First-principles data

According to r2SCAN, cubic PbPtO₃ (Fd3̄m) has a bulk elastic modulus of 166 GPa.
According to r2SCAN, rhombohedral Sr₂AsI (R3̄m) has a bulk elastic modulus of 29 GPa.
According to r²SCAN+U, monoclinic Mg₄CoFe₁₀O₂₀ (C2/c) has a bulk elastic modulus of 186 GPa.
At the r²SCAN+rVV10 level, monoclinic LiFeSe₂ (Cm) shows a bulk elastic modulus of 38 GPa.
At the r²SCAN+rVV10 level, monoclinic In₂AlTe₃ (C2/m) shows a bulk elastic modulus of 21 GPa.
At the r2SCAN level, tetragonal ordered Mg₀.₂₅Zn₀.₇₅S (I4/mmm) shows a bulk elastic modulus of 92 GPa.
At the r²SCAN+U+rVV10 level, rhombohedral Fe(OH)₃·H₂O (R3) shows a bulk elastic modulus of 49 GPa.
According to r2SCAN, La2Co4Cu5Ag (C2/m) has a bulk elastic modulus of 105 GPa.
Experiment gives MnB4 (monoclinic, Peierls-distorted, P21/c) a bulk modulus of 254 GPa (synchrotron powder X-ray diffraction in diamond anvil cell). At the r2SCAN level, orthorhombic MnB₄ (Pnnm) shows a bulk elastic modulus of 280 GPa.
At the r²SCAN+U level, CaLaW2O7 (C2/c) shows a bulk elastic modulus of 171 GPa.
According to r2SCAN, orthorhombic TiVSi₄ (F222) has a bulk elastic modulus of 166 GPa.
At the r2SCAN level, cubic CoCu₇ (Fm3̄m) shows a bulk elastic modulus of 161 GPa.
At the r²SCAN+U level, NaFe5O8 (Cm) shows a bulk elastic modulus of 164 GPa.
According to r2SCAN, monoclinic Mn₆CoIr₂ (C2/m) has a bulk elastic modulus of 145 GPa.
According to r2SCAN, Co3Ni4 (Cmcm) has a bulk elastic modulus of 225 GPa.
According to r2SCAN, LiFe2Pd3Al6 (P-3m1) has a bulk elastic modulus of 131 GPa.